First-principles data

CuMnO$_2$ (space group P$\bar{1}$, No. 2), external pressure of 1.5 GPa; r²SCAN; volume per atom: 11 A^3/atom; vs measured: CuMnO2 (C2/m) at ambient pressure: volume 11.38 Å³/atom (diffraction)
ZnSnAs2 (space group P-4m2); PBEsol; volume per atom: 25 A^3/atom; vs measured: ZnSnAs2 (I-42d): volume 25.04 Å³/atom (diffraction)
NbN (space group P63mc); SevenNet-l3i5 (machine-learned potential); volume per atom: 13 A^3/atom; vs measured: NbN (Fm-3m): volume 10.52 Å³/atom (diffraction)
pyrite-type PtBi2 (space group Pa-3); PBEsol; volume per atom: 25 A^3/atom; vs measured: volume 25.09 Å³/atom (diffraction)
ordered HgS$_{0.5}$Se$_{0.5}$ (space group R3m, No. 160); PBE+D3(BJ); volume per atom: 28 A^3/atom
ordered Ta$_{0.5}$Nb$_{0.5}$N (space group P$\bar{6}$m2, No. 187), external pressure of 6 GPa; MACE-MPA-0 (machine-learned potential); volume per atom: 11 A^3/atom
Ta$_2$MoVC$_4$ (space group C2/m, No. 12), -1% equibiaxial strain in (001); PBEsol; volume per atom: 10 A^3/atom
beta-quartz germania; PBE; volume per atom: 17 A^3/atom; vs measured: GeO2 (P42/mnm): volume 9.20 Å³/atom (diffraction)
MgMnSc4Se8 (space group F-43m); PBEsol; volume per atom: 24 A^3/atom
CaZnSeTe (space group R3m, No. 160), external pressure of 1.5 GPa; PBE; volume per atom: 25 A^3/atom
YSc (space group P$\bar{6}$m2, No. 187), -0.75% strain applied along the [0001] axis; PBEsol; volume per atom: 27 A^3/atom
B3N2P (space group Cm), +2.4% uniaxial strain along [010]; MACE-MPA-0+D3(BJ) (machine-learned potential) (remark: doubtful: it relaxed to a cell whose proportions differ from the given one's by over 8%); volume per atom: 8 A^3/atom
Sr$_2$RuNbO$_6$ (space group I4/m, No. 87), -4.5% equibiaxial strain in (001); SevenNet-l3i5 (machine-learned potential); volume per atom: 12 A^3/atom
Sr2ZnTeO6 (space group C2/m), +1.5% biaxial strain in the (001) plane; PBEsol; volume per atom: 13 A^3/atom
Fe7Pt (space group Im-3m); LDA; volume per atom: 11 A^3/atom
yttrium orthoaluminate (space group R$\bar{3}$c, No. 167), +1.5% equibiaxial strain in (0001); PBEsol; volume per atom: 10 A^3/atom; vs measured: unstrained YAlO3 (P63/mmc): volume 12.34 Å³/atom (diffraction)
Mo$_6$AlSi (space group Pm$\bar{3}$, No. 200); PBE; volume per atom: 15 A^3/atom
TiPtNi$_2$Si$_4$ (space group Pm, No. 6), +1.5% strain applied along the [001] axis; PBEsol; volume per atom: 13 A^3/atom
TiSnAs2S2 (space group Imm2); optB88-vdW; volume per atom: 21 A^3/atom
Y$_2$ScTaO$_7$ (space group Cmmm, No. 65); MACE-MPA-0 (machine-learned potential); volume per atom: 13 A^3/atom
Y$_2$InN$_3$ (space group I4/mmm, No. 139); PBE; volume per atom: 14 A^3/atom
wurtzite BP (space group P63mc); WC; volume per atom: 12 A^3/atom; vs measured: BP (F-43m): volume 11.68 Å³/atom (diffraction)
ordered IrPtGe$_{0.5}$Si$_{1.5}$ (space group Pm, No. 6), -1% equibiaxial strain in (001); PET-OMat-S (machine-learned potential); volume per atom: 15 A^3/atom
ordered Sn$_{1.5}$Ge$_{0.5}$SiN$_4$ (space group Pm, No. 6), -2% equibiaxial strain in (001); PET-MAD-S 1.6 (machine-learned potential); volume per atom: 13 A^3/atom
ordered Si$_{0.5}$Ge$_{0.5}$ (space group P3m1, No. 156), +1.5% strain applied along the [0001] axis; PET-OMat-S (machine-learned potential); volume per atom: 22 A^3/atom
ZrGeTe (space group P4/nmm, No. 129), +1.2% strain applied along the [001] axis; PBE+D3(BJ); volume per atom: 21 A^3/atom; vs measured: unstrained ZrGeTe (P4/nmm): volume 21.42 Å³/atom (diffraction)
BaAlSi (space group P-6m2); PET-MAD-S 1.6 (machine-learned potential); volume per atom: 28 A^3/atom
Na2CoGaO4 (space group C2/m); r²SCAN; volume per atom: 10 A^3/atom
NaAgAs (space group P6$_3$/mmc, No. 194); r²SCAN; volume per atom: 19 A^3/atom
Se (space group C2/m), at 4.5 GPa; MACE-MPA-0 (machine-learned potential) (remark: doubtful: it relaxed to a cell whose proportions differ from the given one's by over 8%); volume per atom: 22 A^3/atom; vs measured: Se (P21/c) at ambient pressure: volume 29.81 Å³/atom (299 K, diffraction)
ZrPt3S6Se2 (space group P3m1); PBE+D3(BJ); volume per atom: 19 A^3/atom
ordered In$_{0.25}$Ga$_{0.25}$Al$_{0.5}$P (space group R3m, No. 160); PBEsol; volume per atom: 22 A^3/atom